- Na3SbO4 [P2/c, monoclinic], N replacing O (5-fold site), 6.25% N: r2SCAN net spin moment of the cell 1 μB
- ordered Sn0.5Ge0.5I2 [P2/m, monoclinic]: rVV10 shear modulus (Hill average) 8.44 GPa, Young's modulus (Hill average) 21.97 GPa, energy of mixing from GeI2 and SnI2 in the R-3m structure 6.811 meV/atom, Poisson's ratio (Hill average) 0.302
- NbMoSe2Te2 [P-6m2, hexagonal], neutral Te-on-Se antisite defect, 24-atom cell, from the pure elements: rev-vdW-DF2 formation energy 0.69 eV
- AuCu3-type LaPb3: revPBE volume 32.4 Å³ per atom; vs measured: volume 30.16 Å³/atom (diffraction)
- Zr10AlGaSn6 [P-31m, trigonal]: PBE density of states within about 0.4 eV of the Fermi level 0.624 states/eV per atom
- ordered Cs0.25Rb0.75H [Pm-3m, cubic]: PBE hole mass (harmonic mean over directions) 0.774 m_e
- Ti2RuCu (110) surface [P4/mmm, tetragonal], 6.5 Å film: PBEsol density of states within about 0.2 eV of the Fermi level 0.982 states/eV per atom
- GaAl2N3 [P3m1, trigonal], In replacing Ga (site 2 of 2), 1 in 8: LDA calculated widest gap near the Fermi level 2.555 eV, calculated gap between filled and empty levels 2.555 eV; vs measured: GaAl2N3 (alloy, P63mc): band gap 4.87 eV (film, optical transmittance and reflectance)
- InTe (101) surface [I4/mcm, tetragonal], 5.4 Å film: PBEsol electron affinity 4.13 eV
- WMoGeSi3 [P4mm, tetragonal], Pb replacing Ge, 1 in 4: PBE substitution energy 2.76 eV
- Co2HfSi2 (100) surface [I4/mmm, tetragonal], 5.5 Å film: r2SCAN work function 4.58 eV
- CsSb2S4 [P-1, triclinic], neutral Cs monovacancy, 28-atom cell, from the pure elements: r2SCAN (remark: doubtful: it includes the strain energy of another functional's geometry) formation energy 3.63 eV